Bi1 Li4 Mg3 [Im-3m, no. 229]; PBEsol (remark: doubtful: the cell and its end members may not have kept one structure); energy of mixing from LiBi and LiMg in the P4/mmm structure: -62.57 meV/atom
Ge2 O8 Si1 Sn1 [Cmm2, no. 35]; r2SCAN; bulk modulus: 252 GPa
In2Ga2Se3Te [P3m1], Si substituting for Ga (next to 1 In and 3 Se), 1 in 8; PBE0 (remark: doubtful); net spin moment of the cell: 0.500 μB; largest spin moment on one atom: 0.031 μB
CsCd4P3 [R-3m]; PW91 (remark: doubtful: it includes the strain energy of another functional's geometry); formation energy: -0.20 eV/atom
fcc Ir [Fm-3m], (110) surface, 4.1 Å film; LDA; work function: 5.22 eV; vs observed: work function 5.42 eV (single crystal, (110) face, recommended value from a review of measurements)
Rb2PdC2 [P-3m1], (11-20) surface, 5.3 Å film; PBEsol; ionization energy: 1.63 eV
NaAgSc2Te4 [P4/mmm], I substituting for Te (next to 2 Ag and 4 Sc), 1 in 16; LDA; density of states within about 0.4 eV of the Fermi level: 0.323 states/eV per atom
Ge2 In1 O7 Sc1 [C2, no. 5]; r2SCAN; mean electron effective mass: 0.38 m_e
B20 PtAl [P213], (001) surface, 7.4 Å film; PBEsol; density of states within about 0.2 eV of the Fermi level: 0.339 states/eV per atom
Fe2Ni [P-3m1], (10-10) surface, 3.5 Å film; PBEsol (remark: doubtful: it includes the strain energy of another functional's geometry); surface energy: 2.55 J/m2
2H-VS2 [P63/mmc], sheet, 4 layers; PBE+D3(BJ); calculated band gap: 0.00 eV
Hf1 O8 Ti2 V1 [P2, no. 3]; B3LYP; calculated gap between filled and empty levels: 2.403 eV; largest spin moment on one atom: 0.761 μB
Mo1 N2 Nb1 [P-6m2, no. 187], neutral Mo-site vacancy (VMo), vs. pure elements, 36 atoms/cell; PBE; formation energy: -1.72 eV
F1 Sb1 Se2 Sr1 [P4/nmm, no. 129], free-standing 2D crystal, 2-layer stack; PET-MAD-S 1.6+D3(BJ) (machine-learned potential); cleavage energy: 0.50 J/m2
As1 Co2 Ga1 [P21, no. 4], (1 0 0) facet, d_slab = 9.3 Å; PET-OMAD-S (machine-learned potential); surface energy: 1.81 J/m2
Re1 S1 Se1 [R3m, no. 160], free-standing 2D crystal, 5-layer stack; PBE+D3(BJ); cleavage energy: 0.67 J/m2